the Sc-W compound ScW (P4/nmm) was studied in LDA, where its volume equals 18.5 Å³ per atom.

the barium scandium tungsten oxide Ba3Sc2WO9 (P-3m1) was studied in r2SCAN, where its volume equals 14.0 Å³ per atom.

Within SOGGA, the zinc selenide ZnSe (uniaxially strained by -1.5% along [001]) is found to have a volume of 22.1 Å³ per atom. As measured, unstrained ZnSe (F-43m) has a volume of 22.76 Å³/atom (diffraction).

Within MS1, BaAu2In (R-3m) is found to have a volume of 27.7 Å³ per atom.

Within HSE06, the Nb-Ru compound Nb4Ru (I4/m) is found to have a volume of 16.8 Å³ per atom.

Within HSE06, the lanthanum yttrium copper oxide LaYCu2O6 (R32) is found to have a volume of 11.0 Å³ per atom.

Within r²SCAN+rVV10, the zirconium selenide ZrSe2 (Cmc21) is found to have a volume of 26.0 Å³ per atom.

Within MACE-MPA-0 (machine-learned potential), Ge6SiO8 (F-43m) is found to have a volume of 16.0 Å³ per atom.

Hf2CSb (P63/mmc) was studied in PBEsol, where its volume equals 16.9 Å³ per atom.

BaSO3 (P21/m) was studied in r2SCAN, where its volume equals 16.4 Å³ per atom.

the calcium oxide CaO (P63/mmc) was studied in PET-OMat-S+D3(BJ) (machine-learned potential), where its volume equals 13.7 Å³ per atom. In experiments on CaO (Fm-3m), the volume is 13.92 Å³/atom (298 K, diffraction).

Within r2SCAN, CuYGeS4 (I-4) (remark: doubtful: it relaxed to a cell whose proportions differ from the given one's by over 8%) is found to have a volume of 22.5 Å³ per atom.